Simulation summary

MgAs2O6 [P-31m, No. 162] by DFT-LDA => C33 199.1 GPa, C44 66.57 GPa, νH 0.255, longitudinal sound speed in the polycrystalline material 7.340 km/s, polycrystalline shear wave velocity 4.212 km/s, Debye temperature from elastic constants 653.2 K
Ir2CuAgAl4 [C222, No. 21] by DFT-LDA => average volume per atom 13.6 Å^3/atom
LaPtGe2Si [I4mm, No. 107] by hybrid DFT (HSE06) (remark: doubtful: it includes the strain energy of another functional's geometry) => E_form -0.88 eV per atom
In5GaS8 [I-4, No. 82], pressurized to 2 GPa by DFT (PBEsol) => min. optical phonon freq. at Γ (imag. as negative) -28.07 1/cm
ScBS3 [R-3c, No. 167] by DFT (PBEsol) => density ρ 2.694 g/cm³, average nearest-neighbor distance 1.964 Å, unit-cell parameter a 5.927 Å, c lattice constant 18.47 Å, mean distance between the S site and its first-shell neighbors 1.812 Å
CaInCl3 [Cmcm] by MACE-MPA-0 (machine-learned potential) => average volume per atom 29.9 Å^3/atom
Ag2CdSiS4 [Pmn21, No. 31], [010]–[100] shear strain: +1.2% by DFT (r2SCAN) (remark: without LO-TO splitting) => highest Γ-point phonon frequency 520 1/cm
BBr3 [P63/m, No. 176], pressurized to 3 GPa by vdW-DF-cx (remark: without LO-TO splitting) => highest Γ-point phonon frequency 799 1/cm
PbS2 [Fd-3m, No. 227] by DFT (PBEsol) => theoretical band gap 0.25 eV
LiTaPtZn [F-43m] by PET-OMat-S (machine-learned potential) => longitudinal sound speed in the polycrystalline material 4.443 km/s, polycrystalline shear wave velocity 2.315 km/s, Debye temperature from elastic constants 314.6 K
Pb2HgZn3O6 [P3m1, No. 156] by PBEsol+D3(BJ) => theoretical band gap 0.18 eV
Sr5Se2S2Te [Cm, No. 8] by BEEF-vdW => E_form -2.10 eV per atom
ZrO2 [Pca21] by DFT (r2SCAN) => highest phonon frequency at q = 0 for the cell used in the calculation 723.8 1/cm
Y4Te3 [R-3m, No. 166] by DFT (r2SCAN) => E_form -1.30 eV per atom
NaInTiF6 [P312, No. 149] by hybrid DFT (HSE06) (remark: doubtful) => effective mass of electrons 5.49 mₑ
Au2Cu [I4/mmm] by SCAN => DOS within ~0.2 eV of EF 0.243 states/eV per atom, average Fermi velocity 11.29 10⁵ m/s
ZnTe [P6422, No. 181], (11-20) plane strained biaxially by +2.4% by bond-order (force field) (remark: doubtful: it relaxed to a cell whose proportions differ from the given one's by over 8%; without LO-TO splitting) => highest Γ-point phonon frequency 243 1/cm; vs expt.: unstrained ZnTe (F-43m): highest zone-centre phonon = 176.8 cm⁻¹ (inelastic neutron scattering at room temperature)
CoNiAl2 [Cm, No. 8], at the lattice parameters of PtNiAl2 by DFT (r2SCAN) => average nearest-neighbor distance 2.539 Å, mean Co-site bond distance (CN = 13) 2.728 Å
Hg3Zn3Se4Te2 [Cm], at 0.5 GPa by PET-OMat-S+D3(BJ) (machine-learned potential) => min. optical phonon freq. at Γ (imag. as negative) 15.10 1/cm
YRuZn [P-6m2, No. 187] by hybrid DFT (HSE06) => DOS within ~0.2 eV of EF 0.286 states/eV per atom, average Fermi velocity 6.866 10⁵ m/s
BaCd2 [P6/mmm, No. 191] by MS-B86bl (remark: doubtful: it relaxed to a cell whose proportions differ from the given one's by over 8%) => DOS within ~0.2 eV of EF 0.880 states/eV per atom, average Fermi velocity 4.621 10⁵ m/s
InGaSSe2 [Cc, No. 9], (010) plane strained biaxially by -1.5% by DFT (PBEsol) => ΔE vs. the undeformed cell 2.500 meV atom⁻¹, direction-averaged in-plane stress σip (positive for tension) -1.079 GPa
ZrTaRu2 [P4/mmm, No. 123] by hybrid DFT (HSE06) => average volume per atom 16.4 Å^3/atom
Al2O3 [R3m, No. 160] by DFT (r2SCAN) => density ρ 3.751 g/cm³, average nearest-neighbor distance 1.864 Å, unit-cell parameter a 3.003 Å, c lattice constant 17.34 Å, mean distance between the Al site and its first-shell neighbors 1.904 Å; vs expt.: Al2O3 (phase not stated): density = 3.98 g/cm³ (single crystal, whisker)
Na4Br3Cl [Pm-3m, No. 221] by PET-MAD-S 1.6 (machine-learned potential) => average volume per atom 25.3 Å^3/atom
Lu2SiSe [R-3m, No. 166] by DFT (PBEsol) => min. optical phonon freq. at Γ (imag. as negative) 98.26 1/cm, basal-plane ρe-ph at 300 K 23.80 μΩ-cm, phonon-limited resistivity along the c axis at 300 K 34.08 μΩ-cm, λe-ph 0.175, electronic mean free path ℓ at 300 K 14.02 nm
Ba4CuAg7 [Fmm2, No. 42] by optB88-vdW (remark: doubtful: it includes the strain energy of another functional's geometry) => E_form -0.33 eV per atom
Hf3S2SeTe3 [R3], -2% biaxial strain in the (0001) plane by rVV10 => min. optical phonon freq. at Γ (imag. as negative) 61.62 1/cm
Ta2ZrSi2C5 [P3m1] by PET-MAD-S 1.6 (machine-learned potential) => min. optical phonon freq. at Γ (imag. as negative) 61.51 1/cm
TiRh2 [Cmmm] by DFT (PBEsol) => resistivity ρ at 300 K 18.0 μΩ-cm
Pb3ZnSe3Te [R3m, No. 160] by HSEsol (remark: doubtful: this method may have relaxed the cell to another structure than the given one) => theoretical lowest direct band-gap energy E_dir 0.854 eV
VRuCuAu [Pmmm, No. 47] by DFT (PBEsol) => min. optical phonon freq. at Γ (imag. as negative) 83.06 1/cm